Simulation summary

DFT-PBEsol run on cubic SnBaO3 in Pm-3m, cubic, starting from the Pm-3m structure (remark: doubtful) finished: ε(0) = 20.7 [experiment: static permittivity = 18 (perovskite, 298 K)]
DFT-PBEsol run on AlBN2 in Cm, monoclinic, +1.6% (100) biaxial strain, out-of-plane dimension fixed finished: ε(0) = 10.0
DFT-PBEsol run on hexagonal LaCl3 in P63/m, hexagonal, -2.4% (0001) biaxial strain, out-of-plane dimension fixed finished: ε(0) = 8.7 [experiment: unstrained LaCl3 (hexagonal, P63/m): static permittivity = 8.02 (single crystal, in the basal plane, 82 K, IR reststrahlen reflection fit)]
DFT-PBE run on CaF2 in Fm-3m, cubic finished: ε(0) = 8.6 [experiment: static permittivity = 6.8 (at 300 K, by the method of substitution, on single crystals)]
r²SCAN+D3(BJ)-ATM run on smithsonite (ZnCO3) in R-3c, rhombohedral finished: ε(0) = 9.5 [experiment: static permittivity = 9.5 (smithsonite)]
DFT (LDA) run on GaN in P63/mmc, hexagonal finished: ε(0) = 49.5 [experiment: GaN (wurtzite, P63mc): static permittivity = 9]
DFT-PBE run on α-AlNaO2, (0001) biaxial strain, ε = +1.2% finished: ε(0) = 9.3
DFT-PBEsol run on AlGa2N3 in P3m1, trigonal, uniaxial strain ∥ [0001]: +2.4% finished: ε(0) = 9.9
DFT-PBE run on Al2Ga2P3As in Amm2, orthorhombic, uniaxial strain ∥ [010]: +2.4% finished: ε(0) = 12.4
DFT-PBEsol run on rock-salt SrSe in Fm-3m, +2.4% uniaxial strain along [001], other dimensions held finished: ε(0) = 12.1 [experiment: unstrained SrSe (Fm-3m): static permittivity = 8.5]
DFT-PBEsol run on beta-Si3N4, (0001) biaxial strain, ε = -0.8% finished: ε(0) = 8.2 [experiment: unstrained Si3N4 (β, P63/m): static permittivity = 7.9 (ceramic, 298 K)]
PBE+D3(BJ) run on SnO2 in P-3m1, trigonal finished: ε(0) = 8.6 [experiment: SnO2 (cassiterite, P42/mnm): static permittivity = 14 (natural mineral, dielectric-liquid separation method)]
DFT-PBEsol run on LuKF4 in R-3m, rhombohedral finished: ε(0) = 8.7
PBE+D3(BJ) run on Se2S in C2, monoclinic, (001) biaxial strain, ε = -3% (remark: doubtful) finished: ε(0) = 19.8
PBEsol+D3(BJ)-ATM run on otavite (CdCO3) in R-3c finished: ε(0) = 10.4
DFT-PBE run on Ca6PAsCl6 in P4/mmm, tetragonal finished: ε(0) = 10.9
DFT-PBEsol run on Al2GaN3 in P3m1, trigonal, [11-20], [1-100] shear strain component = +4.5% finished: ε(0) = 9.1
DFT-PBE run on α-quartz SiO2 in P3221, trigonal finished: ε(0) = 4.6 [experiment: static permittivity = 4.5 (quartz, at 1.8 GHz)]
DFT-PBE run on CuPt-ordered In0.5Al0.5P in R3m, rhombohedral finished: ε(0) = 12.1
DFT-PBEsol run on HfSiC2 in P63mc, hexagonal (remark: doubtful) finished: ε(0) = 19.0
DFT-PBEsol run on CaBrCl in P2/m, monoclinic, (001) biaxial strain, ε = -1.2% finished: ε(0) = 7.4
DFT-PBEsol run on AgSrSF in P4/nmm, tetragonal, uniaxial strain ∥ [001]: -1.2% (remark: doubtful) finished: ε(0) = 18.9
DFT-PBE run on layered NbLiO2, (0001) biaxial strain, ε = -1% finished: ε(0) = 15.1
DFT-PBE run on zinc-blende ZnS in F-43m, +3.6% shear strain between [001] and [110] finished: ε(0) = 9.4 [experiment: unstrained ZnS (F-43m): static permittivity = 8.9 (300 K, oscillator fit to infrared reflectivity)]
DFT-PBEsol run on wurtzite AlAs in P63mc, hexagonal finished: ε(0) = 11.5 [experiment: AlAs (zincblende, F-43m): static permittivity = 10.1 (298 K)]
DFT-PBE run on CdZn3S4 in P3m1, +1.5% biaxial strain in the (10-10) plane finished: ε(0) = 9.9
DFT-r2SCAN run on ThGeO4 in I41/amd, -3% uniaxial strain along [100], other dimensions held finished: ε(0) = 13.0
DFT-PBEsol run on MgCdSSe in Pmm2 finished: ε(0) = 8.4
DFT-PBEsol run on HfSrO3 in Cmcm, orthorhombic finished: ε(0) = 36.6 [experiment: HfSrO3 (Pnma): static permittivity = 28 (single crystal)]
DFT-PBEsol run on Zn2Mg5O7 in C2/m, monoclinic finished: ε(0) = 13.7
DFT-PBEsol run on tetragonal LaOF in P4/nmm, -3.6% uniaxial strain along [110] finished: ε(0) = 13.9
DFT-PBE run on LuYO3 in P3m1, trigonal, keeping the LaLuO3 lattice finished: ε(0) = 51.1